1. RbVBr3 (P63/mmc): DFT-PBEsol formation enthalpy -1.32 eV atom⁻¹
2. Ca4Sn2S3O5 (Pm), +0.5% biaxial strain in the (001) plane: PET-OMat-S+D3(BJ) (machine-learned potential) mean atomic volume 17.5 A^3/atom
3. NiPt₅Zn₄ (P4/mmm): MACE-MPA-0 (machine-learned potential) VRH shear modulus G 66.71 GPa, Hill-averaged Young's modulus 178.1 GPa, elastic constant C11 292.1 GPa, elastic constant C12 102.7 GPa, elastic constant C13 151.1 GPa, elastic constant C33 222.9 GPa
4. silicon dioxide (P6₃22), uniaxial strain ∥ [112̄0]: -2.4%: mBJ median optical transition energy E_med 17.58 eV
5. VCrAs2 (Pmc21): DFT-r2SCAN mean atomic volume 14.5 A^3/atom
6. Ni3AuCu2Sn2 (Amm2): DFT-r2SCAN mean atomic volume 14.1 A^3/atom
7. Ti8SiC3 (R-3m), -1.2% biaxial strain in the (10-10) plane: DFT-r2SCAN density of states N(E) averaged over approximately EF ± 0.4 eV 0.641 states/eV per atom, elastic strain energy 2.976 meV per atom, average in-plane stress (tensile positive) -2.398 GPa
8. NiAs-type zirconium monotelluride (P6₃/mmc): DFT-HSE06 (remark: doubtful: it includes the strain energy of another functional's geometry) formation enthalpy -1.00 eV atom⁻¹
9. MgCd₂Hg₂Se₅ (C222₁): PET-MAD-S 1.6 (machine-learned potential) mean atomic volume 28.7 A^3/atom
10. Y₂Co₆Al₃B (P6̄m2): optB88-vdW theoretical Eg 0.00 eV
11. Fe₂Co₂Pt₄Ni₅ (Cm): DFT-PBEsol mean atomic volume 12.2 A^3/atom
12. RbAgSiF6 (P312): rMS-RPBEl mean atomic volume 19.5 A^3/atom
13. Nb4GaC2Sb (P-6m2), at 3 GPa: DFT-PBEsol mean atomic volume 14.6 A^3/atom
14. ScNbF₈ (Amm2): DFT-PBEsol low-frequency dielectric constant 13.3
15. Co4Ru5 (I4/mmm): vdW-DF-cx density of states N(E) averaged over approximately EF ± 0.2 eV 1.236 states/eV per atom
16. Sn₃CoNi₁₂ (P4/mmm): optPBE-vdW density of states N(E) averaged over approximately EF ± 0.4 eV 0.949 states/eV per atom, degree of spin polarisation around EF -34.75 %, maximum local spin moment 1.831 μ_B
17. Zn4P2ClI (R-3m): DFT-PBEsol density of states N(E) averaged over approximately EF ± 0.2 eV 0.186 states/eV per atom
18. Fe5Pb (P4/mmm), spins alternating (110) planes: DFT-r2SCAN magnetic moment per atom 0.00 Bohr magnetons per atom
19. MgNi₂Ga (Pm3̄m): DFT-PBEsol mean atomic volume 12.7 A^3/atom
20. 2H-barium nickel trioxide (P6₃/mmc), -1% biaxial strain parallel to (0001): DFT-HSE06 theoretical lowest direct bandgap 3.278 eV, elastic strain energy 2.129 meV per atom, average in-plane stress (tensile positive) -2.354 GPa
21. RuGa (Immm): DFT-PBEsol mean atomic volume 14.0 A^3/atom; vs experiment: RuGa (Pm-3m): volume 13.64 Å³/atom (diffraction)
22. Co₂MgSi (Fm3̄m): DFT-r2SCAN mass per unit volume 6.314 g/cm^3, average distance from each atom to its closest neighbor 2.441 Å, a-axis length 5.637 Å, mean distance between the magnesium site and the 8 closest atoms 2.441 Å
23. CrAsSe (Pca2₁), ↑↑↓↓: M06-SX (remark: doubtful: the k-mesh, or the interpolation on it, may be too coarse) E − E(FM start) 27.36 meV per Cr atom
24. sodium cyanamide (C2/m), +2% biaxial strain parallel to (001): DFT-PBEsol theoretical Eg 3.16 eV